## Tl2TeCl6 (space group No. 225)
r²SCAN results
magnetic moment: 0.0 Bohr magnetons per atom

## BrCl (space group No. 63)
rev-vdW-DF2 results
theoretical density: 3.35 g/cm^3

## Y2CI2 (space group No. 166)
r²SCAN+rVV10 results
remark: without LO-TO splitting
highest Γ-point phonon frequency: 476 cm-1

## TaNiPt2 (space group No. 59)
r²SCAN+rVV10 results
magnetic moment: 0.0 Bohr magnetons per atom

## CdTe (space group No. 181)
r²SCAN results
optical dielectric constant: 9.92
experimental value: CdTe (F-43m): electronic permittivity 7.1

## ZrTe2Se (space group P21/m)
r²SCAN+D4 results
width of the spectral range with hyperbolic behavior: 0.00 eV
chroma C*: 3
CIELAB L*: 72
a* (redness/greenness): 0.00
yellowness (b*): 3
plasmonic FOM (−Re ε/Im ε) at 633 nm: 0.00

## LaI3 (space group Cmcm)
r²SCAN+rVV10 results
electron effective mass for density of states calculations: 1.44 m_e
electron effective mass in the lightest direction: 1.30 m_e
maximum directional electron effective mass: 1.52 m_e
splitting between the lowest and next conduction bands at the conduction band minimum: 0.33 eV
DOS effective mass md* for holes: 0.95 m_e
effective hole mass mh* along the direction of smallest mass: 0.31 m_e

## cubic KTaO3, temperature: 300, carriers: electrons, doping: 19
r²SCAN's bands with HSE06's correction to the gap (with spin-orbit coupling) results
calculated E_gap with SO coupling: 3.44 eV
experimental value: band gap 3.5 eV (n-type)

## Rb2LiNbO4 (space group No. 36)
r²SCAN results
cell volume per atom: 18 Å3/atom

## Zn6SnO8 (space group Fm-3m)
evGW0 results
calculated bandgap energy: 3.6 eV

## NaTlO (space group No. 62)
r²SCAN results
calculated minimum direct band gap: 1.75 eV

## V6IrGa (space group No. 200)
r²SCAN results
magnetic moment: 0.0 Bohr magnetons per atom

## BaDyS2 (space group Fd-3m)
PBEsol results
E_form: -2.1 eV/atom

## TlCaYSe3 (space group No. 44)
r²SCAN+rVV10 results
magnetic moment: 0.0 Bohr magnetons per atom

## Li2PbBi (space group No. 139), spin polarization neglected
r²SCAN+rVV10 results
E_form: -0.4 eV/atom

## Hf3GeO8 (space group I-42m)
PBEsol results
cell volume per atom: 11 Å3/atom